Calculated properties

Within PBE, In5Bi3 (I4/mcm) (+1.5% uniaxial strain parallel to [110]) (remark: doubtful) is found to have a cell length c of 13.21 Å. Measurements on unstrained In5Bi3 (I4/mcm) find a = 8.544, c = 12.68 Å (X-ray powder diffraction). Within PBE, Fe6Co6PtNi (P4mm) (biaxial ε_∥ = +0.5%, (100) plane) is found to have a cell length c of 20.40 Å, a D_calc of 9.446 g/cm^3, a mean nearest-neighbour distance of 2.458 Å, a d_min(Ni–first shell) of 2.472 Å, a distance from nickel to the furthest atom in its first coordination sphere of 2.479 Å and an ε_zz (z normal to the (100) plane) of -0.674 %. Within PBEsol, alpha-GeTe (R3m) (-2.4% biaxial strain in the (10-10) plane) is found to have a cell length c of 10.20 Å, a D_calc of 6.493 g/cm^3, a mean nearest-neighbour distance of 2.797 Å, a d_min(Te–first shell) of 2.797 Å, a distance from tellurium to the furthest atom in its first coordination sphere of 3.114 Å and an ε_zz (z normal to the (10-10) plane) of 3.224 %. As measured, unstrained GeTe (R3m) has a = 4.173, c = 10.691 Å (300 K, diffraction) and a density of 6.14 g/cm³. Au2ZnO4 (I41/amd) was studied in PBEsol (remark: doubtful), where its cell length c equals 11.64 Å.